PET-OMat-S (machine-learned potential) gives Al2PSb (P3m1) (+3% uniaxial strain along [11-20]) a mean lattice thermal conductivity at 300 K of 23.24 W/(m K), a lattice thermal conductivity across the c axis at 300 K of 26.48 W/(m K), a lattice thermal conductivity along the c axis at 300 K of 16.75 W/(m K) and a mean lattice thermal conductivity at 300 K with a single isotope of each element of 23.63 W/(m K).
optB88-vdW gives RuGeSi (P-62m) a formation energy of 0.12 eV/atom.
DFT-r2SCAN gives V$_{3}$Mo$_{2}$ (R$\bar{3}$m, No. 166) (at 3 GPa) a lattice constant a of 4.222 Å, a lattice constant c of 13.54 Å, a density of 8.216 g/cm³, a mean distance to the nearest neighbour of 2.585 Å, a shortest distance from V to its first shell of neighbours of 2.579 Å and a longest distance from V to its first shell of neighbours of 3.038 Å.
DFT-PBEsol gives B$_{3}$N$_{2}$As (P3m1, No. 156) (at 6 GPa) a resistivity from phonons at 300 K (in the basal plane) of 13.48 μΩ cm, a resistivity from phonons at 300 K (along c) of 23.95 μΩ cm, an electron-phonon coupling constant λ of 0.437 and an electrons' mean free path at 300 K of 11.31 nm.
DFT-HSE06 predicts that LaZn$_{2}$P$_{2}$ (I4/mmm, No. 139) has a lowest optical phonon at the zone centre (negative if imaginary) of 84.85 cm⁻¹.
DFT (LDA) gives NaZn$_{2}$AlSe$_{3}$S (Cm, No. 8) a computed band gap of 1.74 eV.
DFT-HSE06 predicts that TaW$_{5}$ (Cmmm, No. 65) has a density of states within about 0.2 eV of the Fermi level of 0.261 states/eV per atom.
MACE-MPA-0 (machine-learned potential) gives Li$_{3}$AuSe$_{2}$ (R$\bar{3}$c, No. 167) a shear modulus (Hill average) of 13.80 GPa, a Young's modulus (Hill average) of 36.16 GPa, an elastic constant C11 of 43.91 GPa, an elastic constant C12 of 21.04 GPa, an elastic constant C13 of 15.93 GPa and an elastic constant C33 of 108.9 GPa.
DFT-PBEsol gives CaCo2GeP (I4mm) a bulk modulus of 117 GPa.
DFT-PBEsol predicts that Hf$_{4}$RhGa (P4/mmm, No. 123) has a lowest optical phonon at the zone centre (negative if imaginary) of 64.60 cm⁻¹, a resistivity from phonons at 300 K (in the basal plane) of 21.07 μΩ cm, a resistivity from phonons at 300 K (along c) of 53.54 μΩ cm, an electron-phonon coupling constant λ of 0.373 and an electrons' mean free path at 300 K of 5.692 nm.
DFT-r2SCAN gives AgSn$_{2}$ (I4/mcm, No. 140) a formation energy of 0.14 eV/atom.
PET-OMAD-S+D3(BJ) (machine-learned potential) gives Rb$_{2}$TeS$_{2}$ (Cmc2$_{1}$, No. 36) a bulk modulus of 26 GPa.
DFT-r2SCAN predicts that La4Au2Zn5Ag (Fmm2) has a density of states within about 0.4 eV of the Fermi level of 0.771 states/eV per atom and a highest zone-centre vibration of the computed cell of 175.7 cm⁻¹.
DFT-r2SCAN gives BaCa2PBi (P4mm) a lowest optical phonon at the zone centre (negative if imaginary) of 55.40 cm⁻¹.
DFT-PBEsol predicts that Hf$_{2}$V$_{3}$Pt (R$\bar{3}$m, No. 166) (+1.5% uniaxial strain along [0001], other dimensions held) (remark: without LO-TO splitting) has a highest zone-center phonon of 320 cm-1.
DFT-r2SCAN gives ScTiRe4 (F-43m) a density of states within about 0.4 eV of the Fermi level of 0.856 states/eV per atom and a highest zone-centre vibration of the computed cell of 271.4 cm⁻¹.
DFT-PBEsol gives Pb2VO4 (I4/mmm) a volume of 13.3 Å³/atom.
DFT-PBEsol predicts that RuPdCuGa (Pmmm, No. 47) has a volume of 13.2 Å³/atom.
DFT-HSE06 predicts that WVC$_{2}$ (Pmm2, No. 25) (remark: without LO-TO splitting) has a highest zone-center phonon of 653 cm-1.
DFT (LDA) predicts that calcite-type GaBO3 (R-3c) has a volume of 8.5 Å³/atom. Experimentally, it has a volume of 8.53 Å³/atom (100 K, diffraction).
PET-OMAD-S (machine-learned potential) predicts that In$_{2}$GaNAs$_{2}$ (Imm2, No. 44) (remark: without LO-TO splitting) has a highest zone-center phonon of 490 cm-1.
DFT-HSE06 predicts that Li$_{4}$Zn$_{4}$AsP$_{3}$ (Cm, No. 8) has a density of 4.054 g/cm³, a mean distance to the nearest neighbour of 2.484 Å, a lattice constant a of 14.93 Å, a lattice constant b of 4.050 Å, a lattice constant c of 7.015 Å and a β of the conventional cell of 118.0 °.
r2SCAN+D3(BJ) predicts that Re$_{3}$S$_{4}$SeTe (Cm, No. 8) has a volume of 19.3 Å³/atom.
DFT-PBEsol predicts that Mg$_{2}$Hg$_{3}$S$_{5}$ (R$\bar{3}$m, No. 166) has a formation energy of -0.61 eV/atom.